{"formula": "Hf4N4SO", "sg": "#8", "xc": "SevenNet-0+D3(BJ) (machine-learned potential)", "E_f [eV atom⁻¹]": -1.75}
{"formula": "calcium strontium ruthenium oxide (CaSrRu2O6)", "sg": "#44", "xc": "r2SCAN", "remark": "doubtful: it includes the strain energy of another functional's geometry", "E_f [eV atom⁻¹]": -2.06}
{"formula": "PtNiCu2 intermetallic", "sg": "#25", "xc": "PBEsol", "remark": "doubtful: it includes the strain energy of another functional's geometry", "E_f [eV atom⁻¹]": -0.03}
{"formula": "B2 AlIr", "xc": "SCAN", "E_f [eV atom⁻¹]": -1.20, "expt.": "formation enthalpy = -185.5 kJ/mol (powder, direct synthesis calorimetry)"}
{"formula": "Cu2InGaO4", "sg": "P-3m1", "xc": "PBE", "E_f [eV atom⁻¹]": -1.17}
{"formula": "Sn2GeSiS8", "sg": "#47", "xc": "r2SCAN", "E_f [eV atom⁻¹]": -0.20}
{"formula": "Ta3CP2", "sg": "#155", "xc": "BLYP", "E_f [eV atom⁻¹]": -0.44}
{"formula": "sodium lithium sulfide (Na5LiS6)", "sg": "#38", "xc": "PBE", "E_f [eV atom⁻¹]": -0.85}
{"formula": "Ge3Si2C", "sg": "#8", "xc": "PET-OMAD-S (machine-learned potential)", "E_f [eV atom⁻¹]": 0.36}
{"formula": "W4S3Se5", "sg": "Cm", "xc": "r2SCAN+rVV10", "remark": "doubtful: it includes the strain energy of another functional's geometry", "E_f [eV atom⁻¹]": -0.74}
{"formula": "Sn2MgIn intermetallic", "sg": "#225", "xc": "PBEsol", "remark": "doubtful: it includes the strain energy of another functional's geometry", "E_f [eV atom⁻¹]": -0.01}
{"formula": "Sr2CoMnO5", "sg": "P4/mmm", "xc": "BLYP", "remark": "doubtful: it includes the strain energy of another functional's geometry", "E_f [eV atom⁻¹]": -2.21}
{"formula": "tantalum vanadium boride (Ta3V3B8)", "sg": "#8", "xc": "MACE-MPA-0 (machine-learned potential)", "E_f [eV atom⁻¹]": -0.79}
{"formula": "gallium germanide (Ga3Ge2)", "sg": "#166", "xc": "rev-vdW-DF2", "remark": "doubtful: it includes the strain energy of another functional's geometry", "E_f [eV atom⁻¹]": 0.12}
{"formula": "indium gallium nitride (InGaN2)", "sg": "#156", "xc": "PET-OMat-S (machine-learned potential)", "E_f [eV atom⁻¹]": -0.17}
{"formula": "indium gallium yttrium nitride (InGa4YN6)", "sg": "#156", "xc": "PBEsol", "E_f [eV atom⁻¹]": -0.56}
{"formula": "calcium zinc oxide (CaZnO2)", "sg": "#8", "xc": "PBE", "E_f [eV atom⁻¹]": -2.10}
{"formula": "Mo2Hf2Se5Te3", "sg": "#156", "xc": "optB88-vdW", "remark": "doubtful: it includes the strain energy of another functional's geometry", "E_f [eV atom⁻¹]": -0.64}
{"formula": "ScN", "sg": "P63/mmc", "xc": "PBEsol", "E_f [eV atom⁻¹]": -1.97, "expt.": "ScN (Fm-3m): formation enthalpy = -67.5 kcal/mol"}
{"formula": "Si4GeSn3", "sg": "#3", "xc": "vdW-DF", "remark": "doubtful: it includes the strain energy of another functional's geometry", "E_f [eV atom⁻¹]": 0.19}
{"formula": "lutetium bismuth aluminum oxide (LuBiAl2O6)", "sg": "#146", "xc": "MACE-MPA-0 (machine-learned potential)", "E_f [eV atom⁻¹]": -2.84}
{"formula": "calcium aluminum hafnium oxide (CaAl2HfO6)", "sg": "#155", "xc": "PBE", "E_f [eV atom⁻¹]": -3.07}
{"formula": "gallium aluminum phosphide (GaAl4P5)", "sg": "#8", "xc": "rSCAN", "remark": "doubtful: it includes the strain energy of another functional's geometry", "E_f [eV atom⁻¹]": -0.72}
{"formula": "RuRhNi2Al4", "sg": "R-3m", "xc": "r2SCAN", "remark": "doubtful: it includes the strain energy of another functional's geometry", "E_f [eV atom⁻¹]": -0.80}
{"formula": "SnAsSe", "case": "ultrathin sheet", "xc": "r2SCAN", "E_f [eV atom⁻¹]": -0.22}
{"formula": "SnGeSb4S8", "sg": "#8", "xc": "PBE", "remark": "doubtful: it includes the strain energy of another functional's geometry", "E_f [eV atom⁻¹]": -0.20}
{"formula": "Ga2TeSe", "sg": "P-6m2", "xc": "r2SCAN+D3(BJ)", "E_f [eV atom⁻¹]": -0.52}
{"formula": "Hg3SeTe2", "sg": "#164", "xc": "r2SCAN", "remark": "doubtful: it includes the strain energy of another functional's geometry", "E_f [eV atom⁻¹]": -0.04}
{"formula": "MoNbCo6 intermetallic", "sg": "#123", "xc": "LDA", "remark": "doubtful", "E_f [eV atom⁻¹]": -0.21}
{"formula": "Fe2CoNi intermetallic", "sg": "#225", "xc": "SevenNet-l3i5 (machine-learned potential)", "E_f [eV atom⁻¹]": -0.07}
{"formula": "bismuth vanadium carbide (BiVC2)", "sg": "#156", "xc": "rev-vdW-DF2", "remark": "doubtful: it includes the strain energy of another functional's geometry", "E_f [eV atom⁻¹]": 0.88}
{"formula": "Ge2As2O5", "sg": "#164", "xc": "rev-vdW-DF2", "E_f [eV atom⁻¹]": -0.82}